DFT results

| Crystal | Symmetry | Case | measured | Theory | Remark | Result |
|---|---|---|---|---|---|---|
| β-AgGaO2 | - | S on the O site (3-fold site), sublattice concentration 1/16 | undoped AgGaO2 (β, cristobalite structure, Pna21): band gap = 2.18 eV | r2SCAN+D3(BJ) | - | computed largest spacing between adjacent energy levels near the Fermi level 0.376 eV; computed ε(lowest unoccupied) − ε(highest occupied) 0.376 eV |
| MgZnS2 | Pna21 | O on the S site (site 2 of 2), sublattice concentration 1/16 | - | HSE06 | - | computed largest spacing between adjacent energy levels near the Fermi level 3.717 eV; computed ε(lowest unoccupied) − ε(highest occupied) 3.717 eV |
| SrCaTi2O6 | Pmc21 | Br on the O site (site 4 of 4), sublattice concentration 1/24 | - | HSE06 | - | computed largest spacing between adjacent energy levels near the Fermi level 3.631 eV; computed ε(lowest unoccupied) − ε(highest occupied) 0.000 eV |
| Ga2S2Te | I41md | - | - | B3LYP | - | computed largest spacing between adjacent energy levels near the Fermi level 3.400 eV; computed ε(lowest unoccupied) − ε(highest occupied) 3.400 eV |
| SnSb2Te4 | R-3m | V substituting for Sb, 1 in 8 | - | HSEsol | - | computed largest spacing between adjacent energy levels near the Fermi level 0.399 eV; computed ε(lowest unoccupied) − ε(highest occupied) 0.000 eV; largest local magnetic moment (spin contribution) 2.573 Bohr magnetons |
| eulytine (Bi4Si3O12) | - | Nb on the Bi site, sublattice concentration 1/8 | undoped Bi4Si3O12 (I-43d): optical gap = 4.35 eV (single crystal, transmission cut-off wavelength) | r2SCAN+D3(BJ)-ATM | doubtful: the run may have ended in a false, metastable or unconverged electronic or spin state | computed largest spacing between adjacent energy levels near the Fermi level 2.617 eV; computed ε(lowest unoccupied) − ε(highest occupied) 0.000 eV |
| CsBrF6 | R-3m | - | - | HSEsol | - | computed largest spacing between adjacent energy levels near the Fermi level 4.975 eV; computed ε(lowest unoccupied) − ε(highest occupied) 4.975 eV |
| CuSnBiSe3 | P21/m | - | - | mTASK | - | computed largest spacing between adjacent energy levels near the Fermi level 1.153 eV; computed ε(lowest unoccupied) − ε(highest occupied) 1.153 eV |
| LaCrP2O8 | P-3 | Sn substituting for P, 1 in 6 | - | HSE06 | - | computed largest spacing between adjacent energy levels near the Fermi level 4.322 eV; computed ε(lowest unoccupied) − ε(highest occupied) 0.106 eV; net spin magnetic moment per cell 8 Bohr magnetons; largest local magnetic moment (spin contribution) 2.359 Bohr magnetons |
| KAs4O6Br | P6/mmm | - | - | MGGAC | - | computed largest spacing between adjacent energy levels near the Fermi level 4.076 eV; computed ε(lowest unoccupied) − ε(highest occupied) 4.076 eV |
| LiSr2SiO4F | P21/m | Pt substituting for Li, 1 in 4 | - | B1WC | - | computed largest spacing between adjacent energy levels near the Fermi level 2.472 eV; computed ε(lowest unoccupied) − ε(highest occupied) 2.472 eV; net spin magnetic moment per cell 1 Bohr magnetons; largest local magnetic moment (spin contribution) 0.679 Bohr magnetons |
| TlIn4I5 | Immm | - | - | vdW-DF-C09 | - | computed largest spacing between adjacent energy levels near the Fermi level 1.374 eV; computed ε(lowest unoccupied) − ε(highest occupied) 1.374 eV |